First-principles data

According to PBE+D3(BJ), MoVS2Se2 [P3m1] (-1.5% biaxial strain in the (0001) plane) has a maximum local spin moment of 0.688 μ_B, a strain energy of 6.225 meV/atom and a mean biaxial stress (tension positive) of -3.548 GPa.

According to PBE, K3MoF6 [Fm-3m] (at 15 GPa) has a maximum local spin moment of 1.523 μ_B.

At the PBE+U level, Ni2CrO5 [Cmcm] shows a maximum local spin moment of 2.210 μ_B.

Experimentally, HFeO2 (Pnma) has an ordered moment of 3.8 μB (powder, for Fe, quoted from Bocquet and Kennedy). According to r2SCAN+rVV10, HFeO2 [C2/c] has a maximum local spin moment of 3.992 μ_B.